crystal	symmetry	system	theory	remark	result	lab value
rhombohedral Pb2Pd3Ga	R-3m	-	PET-MAD-S 1.6 (machine-learned potential)	-	volume 18.9 Å³ per atom	-
monoclinic ScYN2	C2/m	-	PET-OMat-S (machine-learned potential)	without LO-TO splitting	highest zone-center phonon 594 cm⁻¹	-
AlB2-type HfB2	P6/mmm	-	PBE	-	density of states within about 0.2 eV of the Fermi level 0.097 states/eV per atom	-
orthorhombic Mg2Zn3O5	Imm2	biaxially strained by -2.25% in the (001) plane	PBEsol	-	lattice constant a 3.171 Å; lattice constant b 15.81 Å; lattice constant c 4.668 Å; density 4.608 g/cm³; mean distance to the nearest neighbour 1.961 Å; shortest distance from Mg to its first shell of neighbours 1.956 Å	-
hexagonal CoCu	P-6m2	(10-10) in-plane biaxial strain of +2.25%, no out-of-plane cell relaxation	MEAM (force field)	-	energy relative to the unstrained cell 14.79 meV/atom; mean in-plane stress, positive in tension 8.531 GPa	-
B2NAs	Cm	-	GFN1-xTB (tight binding)	-	volume 10.5 Å³ per atom	-
YI3	-	free-standing 2D crystal, constrained to the SbI3 lattice	PBE	without LO-TO splitting	highest zone-center phonon 200 cm⁻¹	-
orthorhombic Mn2FeNi9	Cmmm	biaxially strained by +1% in the (001) plane	MACE-MPA-0 (machine-learned potential)	-	energy relative to the unstrained cell 1.971 meV/atom; mean in-plane stress, positive in tension 2.705 GPa	-
trigonal Hf2S3Te	P3m1	-	PBE	-	density of states within about 0.2 eV of the Fermi level 0.215 states/eV per atom	-
InGaZnO4	R3m	+1.6% biaxial strain in the (0001) plane	r²SCAN+rVV10	-	energy relative to the unstrained cell 5.165 meV/atom; mean in-plane stress, positive in tension 4.327 GPa	-
monoclinic AlGa3N4	Cm	-	PBE0@PBE	-	calculated band gap 4.59 eV	AlGa3N4 (alloy, P63mc): band gap = 3.95 eV (film, 106 nm, 300 K, spectroscopic ellipsometry)
zincite (ZnO)	-	-	r²SCAN+D3(BJ)-ATM	-	volume 11.7 Å³ per atom	volume = 11.90 Å³/atom (298 K, diffraction)
cubic MnPd	Pm-3m	-	LDA	not the ground state	density of states within about 0.2 eV of the Fermi level 0.647 states/eV per atom; mean Fermi velocity 5.314 10⁵ m/s; elastic constant C11 153.4 GPa; elastic constant C12 182.5 GPa; elastic constant C44 102.2 GPa; largest spin moment on one atom 3.722 μB	MnPd (P4/mmm): ordered moment = 4.4 μB (for Mn, neutron diffraction)
rhombohedral Na3LiI4	R-3m	-	PET-MAD-S 1.6 (machine-learned potential)	-	elastic constant C44 13.05 GPa	-
cubic In2Ge2O7	-	biaxially strained by -2% in the (001) plane	LDA	-	volume 10.0 Å³ per atom	unstrained In2Ge2O7 (C2/m): volume = 12.73 Å³/atom (300 K, diffraction)
orthorhombic KAsO2	Pbcm	-	SCAN	-	calculated band gap 4.02 eV	-